DFT results

PBE predicts that TbMn4Sb12 (space group Im-3) has a V/N of 24 A^3/atom.
WC gives cubic barium titanium oxide (space group Pm-3m) a formation energy per atom of -3.4 eV/atom. In experiments on BaTiO3 (P4mm), the formation enthalpy is -1660 kJ/mol (298 K, Barin's thermochemical tables).
PBE gives MnZnTe2 (space group R-3m) a V/N of 25 A^3/atom.
PBE predicts that InGaAl2N4 (space group Pm) has a crystal density of 5.007 g/cm^3, a ⟨dNN⟩ of 1.939 Å, a lattice constant a of 5.641 Å, a lattice constant b of 3.245 Å, a c-axis lattice parameter of 5.659 Å and an angle between the a and c axes of the conventional cell of 109.5 deg.
LAK predicts that ordered Hf0.5Zr0.5O2 (space group P-4m2) (+1.5% biaxial strain in the (100) plane) has a strain energy Es of 3.404 meV atom⁻¹ and a mean in-plane stress σ∥ (positive = tensile) of 3.521 GPa.
PBEsol gives Hf3ZrO8 (space group P-4m2) a computed VBM–CBM gap of 4.3 eV.
HSE06 gives PbSc2ZrO6 (space group P2_1/c) a computed VBM–CBM gap of 1.5 eV.
GFN1-xTB (tight binding) gives In6P3As2Sb (space group P3m1) a V/N of 28 A^3/atom.